Crystal, Space group, Case, Functional, Remark, Result, experiment
FeIrP, Amm2, -, MACE-MPA-0 (machine-learned potential), -, formation energy -0.4 eV/atom, -
BaBrPPb, Pmm2, -, TPSS, -, computed band gap Eg 0.3 eV, -
wurtzite magnesia, -, biaxially strained by +2% in the (11-20) plane, r2SCAN meta-GGA, -, volume per atom 12 Å3/atom, "unstrained MgO (Fm-3m): volume 9.31 Å³/atom (296 K, diffraction)"
Al3CoNiRh, P4mm, fixed IrRhNiAl3 cell, DFT-LDA, -, magnetization M 0.1 Bohr magnetons per atom, -
AsGa5P4, R3m, -, PET-OMat-S (machine-learned potential), -, formation energy -0.4 eV/atom, -
AuAgZn2, Fm-3m, -, optB88-vdW, -, N(E) within ~0.2 eV of EF 0.246 states/eV per atom; Fermi velocity averaged over the Fermi surface 14.13 10⁵ m/s, -
Ba3HfO9Ti2, P-3m1, -, MACE-MPA-0 (machine-learned potential), -, B0 163 GPa, -
AlIn3O6, R3, +0.8% biaxial strain in the (0001) plane, DFT (PBE), -, perpendicular strain ε⊥ along the (0001) normal -0.675 %, -
NiPdSi2, P21/m, -, SevenNet-0 (machine-learned potential), -, G_Hill 35.81 GPa; polycrystalline Young's modulus (Hill) 99.80 GPa, -
HfS8Si2Zr, I-4m2, -, MACE-MPA-0 (machine-learned potential), -, B0 72 GPa, -
FeMnAs, P42/nmc, on the lattice of LiMnAs, DFT (PBEsol), -, ⟨dNN⟩ 2.527 Å; average Fe-site bond length (10 nearest neighbors) 2.769 Å, -
spinel cadmium indium oxide, -, -, DFT (PBE), -, volume per atom 15 Å3/atom, volume 13.75 Å³/atom (diffraction)
CdMnS2, Cm, -, DFT (PBE), -, magnetization M 1.2 Bohr magnetons per atom, -
BFN (Ba2FeNbO6), Amm2, -, DFT (PBEsol), -, N(E) within ~0.2 eV of EF 0.225 states/eV per atom; DOS spin polarization near EF -54.87 %; largest on-site spin moment 3.400 Bohr magnetons, -
O6Pb2SnTi, Fm-3m, under 4.5 GPa pressure, DFT (PBEsol), -, volume per atom 12 Å3/atom, -
gallium(II) selenide (GaSe), -, "two-dimensional crystal, uniaxial ΔL/L0 = +1.5% along the in-plane direction orthogonal to a shortest lattice vector", HSE06@PBE, -, computed band gap Eg 2.4 eV, -
elemental selenium (Se), P3_121, -, PBE+D4, -, C33 100.6 GPa; C44 40.57 GPa; ν (Hill average) 0.212; polycrystalline longitudinal sound velocity 3.282 km/s; transverse acoustic velocity vT in polycrystalline form 1.984 km/s; θD from elastic constants 225.4 K, "C33 76.1 GPa (trigonal, single crystal, 298 K), C44 14.9 GPa (hexagonal, single crystal, 300 K), Poisson's ratio 0.27 (from measured elastic constants, ultrasonic), longitudinal speed of sound 3350 m/s, or 3.35 km/s (293 K), Debye temperature 152 K (in the low-temperature limit); Se (amorphous): transverse speed of sound 0.96 km/s (290 K)"
CuH4CoO4, P-1, -, DFT-LDA, -, computed band gap Eg 0.0 eV, -
Hg2Te3Zn, C2, -, r2SCAN+D3(BJ), doubtful: it includes the strain energy of another functional's geometry, formation energy -0.2 eV/atom, -
InGa2AlO6, R3, -2.4% biaxial strain in the (0001) plane, revTPSS, -, computed minimum direct energy gap 3.109 eV, -
LiNbS3, R3c, -, HSE06 hybrid DFT, -, computed minimum direct energy gap 1.588 eV, -
Ca2F3N3Ru2, Fmm2, fixed Sr2Ru2N3F3 cell, AM05, -, N(E) within ~0.2 eV of EF 0.189 states/eV per atom, -
Cd2MgO6Zn3, C222, biaxially strained by +1% in the (010) plane, DFT (PBE), -, computed band gap Eg 0.6 eV, -
Ag3Bi2S6Sb, P-3m1, -, RPBE+D3, -, average electron effective mass 0.24 m_e, -